- Mo5 Nb1 [P3̄m1, #164]: r²SCAN density of states within about 0.2 eV of the Fermi energy 0.492 states/eV per atom
- Pb3Zn5S6Te2 [P3m1], on the lattice of Cd3Zn5S6Te2: r2SCAN+rVV10+SOC hole effective mass (harmonic mean over directions) 0.318 m0
- 1T''-VTe₂ [C2/m, #12], (010) biaxial strain, ε = -1%: r2SCAN+D3(BJ) theoretical band gap E_g 0.0 eV
- Cs2SnCl4I2 [I4/mmm]: PBEsol electron effective mass m* 0.38 m0
- B4 Ga1 N1 P4 [R3m, #160]: PBEsol V/N 12 A^3/atom
- Bi1 Hg1 Na1 Sr1 [F4̄3m, #216], (001) biaxial strain, ε = -1.5%: LDA (remark: doubtful: the gap is so narrow that the bands may be inverted) electron effective mass m* 0.16 m0
- Cl6 Ga1 In1 [C2, #5]: rev-vdW-DF2 hole effective mass (harmonic mean over directions) 2.043 m0, Voigt–Reuss–Hill shear modulus 9.85 GPa, Young's modulus E in the Hill approximation 25.16 GPa, Hill-averaged Poisson ratio 0.277
- Zr3Nb2C4 [C2/m]: r²SCAN heat of formation -0.9 eV/atom
- Mg2CdGeS4 [Cm]: rev-vdW-DF2 (remark: doubtful: the result may have an error that comes from the set-up or the analysis) mean radius of the first coordination shell around the sulfur site 2.638 angstrom
- Pb2 S3 Se1 Sn2 [Cmmm, #65], uniaxial strain ∥ [001]: +1%, transverse dimensions constant: r²SCAN strain-induced change in total energy 0.723 meV/atom, σ (uniaxial, tension positive) 0.905 GPa
- CoPt7 [I4/mmm], +0.8% biaxial strain in the (001) plane: SevenNet-0 (machine-learned potential) strain-induced change in total energy 0.785 meV/atom, mean in-plane stress (negative in compression) 0.910 GPa
- Ca1 Ce2 O4 [Fd3̄m, #227]: PBEsol total magnetic moment per atom 0.3 μB/atom
- Ga1 Ni1 Sc1 [P6̄2m, #189]: PBEsol (remark: doubtful) density of states within about 0.2 eV of the Fermi energy 0.731 states/eV per atom
- C₁₆H₁₂N₂O₈PtS₄ [P1̄, #2]: LDA electron effective mass m* 1.34 m0
- Pd7 V1 [I4/mmm, #139], (110) biaxial strain, ε = +2%: PET-MAD-S 1.6 (machine-learned potential) strain-induced change in total energy 10.64 meV/atom, mean in-plane stress (negative in compression) 5.644 GPa
- Bi1 S3 Sc1 Se2 Sn2 [Cm, #8], (001) biaxial strain, ε = +1.2%: PBEsol electron effective mass m* 0.23 m0
- Hg2 O3 Zn1 [Cmc2₁, #36]: rMS-RPBEl V/N 16 A^3/atom
- B1 W2 [I4/mcm, #140], at a pressure of 3 GPa: r2SCAN+SOC V/N 12 A^3/atom; vs measured: B1 W2 (I4/mcm) at ambient pressure: volume 12.26 Å³/atom (diffraction)
- Co7 Ge3 Si1 [P6̄m2, #187]: HSE06 (remark: doubtful) V/N 13 A^3/atom
- Pt6 Sb1 Zn1 [P4/mmm, #123]: HSE06 density of states within about 0.2 eV of the Fermi energy 0.351 states/eV per atom
- S1 Se1 Sn1 [P6₃mc, #186]: LDA (remark: without LO-TO splitting) ω_max(Γ) 321 cm^-1
- Al8 Co1 Mo2 Pt1 [R3, #146], (101̄0) biaxial strain, ε = -1.5%: vdW-DF-cx density of states within about 0.4 eV of the Fermi energy 0.385 states/eV per atom
- Cs1 Se2 Yb1 [P6₃/mmc, #194]: r²SCAN electron effective mass m* 0.46 m0
- Cu2CoGaSe4 [Fmm2], spins parallel: vdW-DF2 total magnetic moment per atom 0.3 μB/atom
- IrCo5Ni [Cmmm]: r²SCAN (remark: doubtful) heat of formation 0.0 eV/atom
- Hg1 Mg4 S2 Te3 [Cm, #8]: WC (remark: doubtful: it includes the strain energy of another functional's geometry) heat of formation -0.9 eV/atom
- CuO2F [C2221]: HSE06+D3(BJ) (remark: doubtful) theoretical band gap E_g 0.4 eV
- Cl6 Mg1 Zn2 [C2/m, #12]: r²SCAN theoretical minimum direct band gap 5.238 eV
- Si2GeC3 [Cm], Cm order with 33% unlike pairs: PET-OMat-S (machine-learned potential) energy relative to the Cm ordering with 50% unlike pairs 6.904 meV/atom
- Ta5 W2 [C2/m, #12], (001) biaxial strain, ε = -1%: PET-OMat-S (machine-learned potential) V/N 17 A^3/atom
- Hg5SSeTe3 [R3m], -1.6% biaxial strain in the (0001) plane: r²SCAN strain-induced change in total energy 3.940 meV/atom, mean in-plane stress (negative in compression) -1.205 GPa
- Br6 Li2 Re1 [P3̄1m, #162]: LDA (remark: not the ground state) elastic modulus C33 34.33 GPa, elastic modulus C44 6.29 GPa, Hill-averaged Poisson ratio 0.272